Q: What does PBEsol give for CaF2-type cobalt disilicide (+0.5% biaxial strain in the (001) plane)?
A: The atomic volume is 13 Å3/atom.
As measured, unstrained CoSi2 (Fm-3m) has a volume of 12.87 Å³/atom (diffraction).

Task: estimate the PET-OMat-S (machine-learned potential) result for Cu4Al3 in C2/m (+1% biaxial strain in the (001) plane).
Answer: atomic volume 13 Å3/atom

Task: estimate the PBEsol result for ordered Ga0.5Al0.5P in #160.
Answer: atomic volume 20 Å3/atom

Task: estimate the PBEsol result for yttrium orthoscandate in #221 (remark: doubtful: it includes the strain energy of another functional's geometry).
Answer: relative total energy (P3m1 phase taken as zero) 404.4 meV per atom

Q: What does PBEsol give for Ru2Co5Ge2Si2 in #156?
A: The E_f is -0.2 eV per atom.

Q: What does LDA give for delta-Ni2Al3 in #164?
A: The atomic volume is 13 Å3/atom.

Task: estimate the SevenNet-0 (machine-learned potential) result for RbZn2BO3F2 in #155 (remark: doubtful: it relaxed to a cell whose proportions differ from the given one's by over 8%).
Answer: atomic volume 18 Å3/atom

Q: What does LDA give for MnGaSe2Br in P2/m (remark: not the ground state)?
A: The magnetic moment per atom is 0.9 Bohr magnetons per atom.

Q: What does MEAM (force field) give for NiMn in Amm2?
A: The atomic volume is 12 Å3/atom.
Experimentally, NiMn (P4/mmm) has a volume of 11.89 Å³/atom (diffraction).

Task: estimate the PBEsol result for NaNbS2 in P63/mmc.
Answer: compression modulus 84 GPa

Q: What does MACE-MPA-0 (machine-learned potential) give for BaAl2SnO6 in #123?
A: The E_f is -2.4 eV per atom.

Q: What does rSCAN give for AuInAsBr in #156 (on the lattice of AuInAsI)?
A: The density of states within about 0.2 eV of the Fermi energy is 0.536 states/eV per atom and the avg. Fermi velocity vF is 3.220 10⁵ m/s.

Task: estimate the MACE-MPA-0 (machine-learned potential) result for niobium(IV) oxide in #141.
Answer: atomic volume 13 Å3/atom
Experimentally, NbO2 (I41/a) has a volume of 11.68 Å³/atom (diffraction).

Task: estimate the PBE result for NiAgIn2 in #12 (remark: doubtful: it includes the strain energy of another functional's geometry).
Answer: E_f 0.0 eV per atom

Q: What does PET-OMat-S (machine-learned potential) give for In2GaAlSb4 in #156?
A: The G_VRH is 20.74 GPa, the E_VRH is 53.06 GPa, the stiffness matrix element C11 is 69.20 GPa, the stiffness matrix element C12 is 29.06 GPa, the stiffness matrix element C13 is 20.58 GPa and the stiffness matrix element C33 is 81.84 GPa.

Q: What does SCC-DFTB (tight binding) give for elemental silicon-XII (-1% uniaxial strain along [0001])?
A: The atomic volume is 18 Å3/atom.
Experiment gives unstrained Si (Fd-3m) a volume of 20.02 Å³/atom (298 K, diffraction).

Q: What does r2SCAN give for NbNiAl2 in #225 (remark: without LO-TO splitting)?
A: The highest-frequency Γ mode without LO–TO splitting is 329 cm⁻¹.

Q: What does vdW-DF give for Ti2TaNi2PdGe3 in #38 (+1.5% biaxial strain in the (001) plane)?
A: The E(ε) − E(0) is 5.561 meV per atom and the average in-plane stress (σxx + σyy)/2 (tensile > 0) is 3.578 GPa.

Q: What does MACE-MPA-0 (machine-learned potential) give for CoRuGeSi in #99 (-2% biaxial strain in the (110) plane)?
A: The E(ε) − E(0) is 13.32 meV per atom and the average in-plane stress (σxx + σyy)/2 (tensile > 0) is -8.573 GPa.

Q: What does PET-OMat-S (machine-learned potential) give for TiNiSi in #189?
A: The G_VRH is 87.25 GPa, the E_VRH is 222.7 GPa, the stiffness matrix element C11 is 265.8 GPa, the stiffness matrix element C12 is 96.96 GPa, the stiffness matrix element C13 is 133.4 GPa and the stiffness matrix element C33 is 233.3 GPa.

Task: estimate the LDA result for WAl2 in #65.
Answer: crystallographic density Dx 8.971 g/cm^3, ⟨dNN⟩ 2.641 Å, unit cell dimension a 3.652 Å, b lattice parameter 11.73 Å, lattice constant c 4.111 Å and average of the 12 shortest interatomic distances from the W site 2.757 Å

Q: What does PBE give for YSc2InN4 in #8 (remark: doubtful)?
A: The average electron effective mass is 0.42 m₀.

Task: estimate the PBE0 result for 2H-plumbous iodide (+1.5% biaxial strain in the (0001) plane).
Answer: calculated energy gap 3.5 eV
Experiment gives unstrained PbI2 (P-3m1) a band gap of 2.55 eV (a direct gap, at about 4 K, from the exciton series).

Q: What does LDA give for BiGe2SbTe5 in P3m1?
A: The calculated Eg^dir is 0.496 eV.

Q: What does rigid-ion Morse (force field) give for ZrTi2O6 in C2 (+1.5% biaxial strain in the (100) plane) (remark: doubtful)?
A: The E(ε) − E(0) is 2.430 meV per atom and the average in-plane stress (σxx + σyy)/2 (tensile > 0) is 1.196 GPa.

Q: What does MACE-MPA-0 (machine-learned potential) give for AuAg8In2Sb in #38?
A: The lowest zone-center optical phonon frequency (negative if imaginary) is 34.85 cm⁻¹.

Task: estimate the vdW-DF-cx result for Chevrel-phase LiMo6Se8 in R-3.
Answer: density of states within about 0.4 eV of the Fermi energy 0.530 states/eV per atom

Task: estimate the PBE result for beta-trisilicon tetranitride (+0.5% uniaxial strain along [0001]).
Answer: static k value 8
Experimentally, unstrained Si3N4 (β, P63/m) has a static permittivity of 7.9 (ceramic, 298 K).

Q: What does PBEsol give for CaMgPt3O8 in #160?
A: The calculated Eg^dir is 1.319 eV.

Q: What does LDA give for Sn2SrCaTi4O12 in I4/mmm?
A: The atomic volume is 11 Å3/atom.

Q: What does PBE give for Pb2HfTiO6 in #99?
A: The atomic volume is 14 Å3/atom.

Q: What does PBE give for Al2B3N4P in #44?
A: The unit cell dimension a is 2.908 Å, the b lattice parameter is 2.915 Å, the lattice constant c is 21.00 Å, the crystallographic density Dx is 3.235 g/cm^3, the ⟨dNN⟩ is 1.760 Å and the shortest B–X distance (X in the first shell) is 1.683 Å.